DFT results

[LDA] C54 TiGe2 [Fddd], +1% biaxial strain in the (001) plane (remark: without LO-TO splitting): top zone-centre optical mode = 321 1/cm
[WC] Mn-Mo-Al compound MnMoAl [No. 129]: electronic DOS in a window of about ±0.2 eV centered on the Fermi energy = 0.835 states/eV per atom
[PBEsol] barium aluminum gallium selenide (BaAlGaSe4) [No. 40]: incompressibility = 30 GPa
[mBEEF] rubidium lithium platinum oxide (Rb2Li2PtO4) [No. 12] (remark: doubtful: the cell isn't fully relaxed): theoretical smallest direct gap = 1.643 eV
[r²SCAN] sodium bismuth oxide (Na7BiO6) [No. 146]: effective mass of electrons = 0.42 m_e
[PET-OMat-S (machine-learned potential)] ordered In0.25Ga0.75As0.25Sb0.75 [No. 160]: Voigt–Reuss–Hill shear modulus = 24.00 GPa, Hill Young's modulus EH = 60.74 GPa, elastic stiffness c11 = 76.74 GPa, elastic stiffness c12 = 27.36 GPa, elastic stiffness c13 = 22.55 GPa, elastic stiffness c33 = 90.10 GPa
[PBEsol] Sr-Ir-Rh compound SrIrRh [No. 74]: formation energy per atom = -0.23 eV/atom
[PBEsol] indium gold antimonide (InAuSb2) [No. 65]: electronic DOS in a window of about ±0.2 eV centered on the Fermi energy = 0.535 states/eV per atom, mean carrier speed at the Fermi energy = 7.231 10⁵ m/s
[HSE06] ordered Zr0.75Ti0.25O2 [No. 215], -1.6% biaxial strain parallel to (001): theoretical smallest direct gap = 5.206 eV
[N12-SX] scheelite-type YVO4 [I41/a]: theoretical VBM–CBM gap = 4.41 eV [observed: YVO4 (zircon, I41/amd): band gap 3.8 eV (single crystal, optical absorption and reflectance)]
[HSE06+BSE] barium lanthanum tantalum oxide (Ba2LaTaO6) [No. 148] (remark: doubtful): binding energy Eb of the lowest-energy direct exciton = 0.668 eV, n_BSE(589 nm) = 2.190
[HSE06] La2SbSe [No. 12]: volume = 31.4 Å3/atom
[HSE06] ordered Al0.5Ga0.5Sb0.75P0.25 [No. 35]: formation energy per atom = -0.30 eV/atom
[PET-OMat-S (machine-learned potential)] bismuth indium sulfide (BiInS3) [No. 11]: volume = 26.5 Å3/atom
[r²SCAN] Al-Ni-Cu compound AlNiCu2 [No. 25]: electronic DOS in a window of about ±0.2 eV centered on the Fermi energy = 0.368 states/eV per atom, mean carrier speed at the Fermi energy = 6.307 10⁵ m/s, directionally averaged bare plasma frequency = 6.451 eV, direction-averaged ρλ = 8.800 10⁻¹⁶ Ω m²
[PBEsol] Ca-Zn-Ni-Ru compound Ca4Zn2Ni3Ru [No. 8]: electronic DOS in a window of about ±0.4 eV centered on the Fermi energy = 0.616 states/eV per atom, Voigt–Reuss–Hill shear modulus = 31.34 GPa, Hill Young's modulus EH = 81.97 GPa, highest Γ-point phonon frequency of the simulation cell = 230.8 1/cm, energy relative to the composition-weighted average of Ca2ZnNi2 and Ca2ZnRu2 in their Immm forms = 15.84 meV atom⁻¹, Poisson's ratio (Voigt–Reuss–Hill average) = 0.308
[r²SCAN] SrTe [P63/mmc], at 1.5 GPa: εs = 10.1
[PET-OMat-S+D3(BJ) (machine-learned potential)] sodium calcium arsenide (NaCaAs) [No. 216]: formation energy per atom = -0.87 eV/atom
[PBEsol] Au2SiS3 [No. 9]: θD^el = 167.4 K
[LDA] Na2FrAsSe4 [No. 121]: theoretical smallest direct gap = 1.096 eV
[r²SCAN] Zn2CdSeTe2 [No. 44]: a-axis length = 4.328 Å, cell parameter along the b axis = 12.90 Å, unit-cell parameter c = 6.140 Å, ρ_calc = 5.594 g/cm3, avg. NN distance rNN = 2.556 Å
[LDA] calcium magnesium selenide (Ca2MgSe3) [No. 71] (remark: doubtful: it includes the strain energy of another functional's geometry): formation energy per atom = -1.80 eV/atom
[LDA] calcium silver antimonide (CaAgSb) [No. 186]: volume = 23.0 Å3/atom [observed: CaAgSb (Pnma): volume 24.75 Å³/atom (diffraction)]
[SG4] Zr2Hf2CN3 [No. 156]: electronic DOS in a window of about ±0.2 eV centered on the Fermi energy = 0.253 states/eV per atom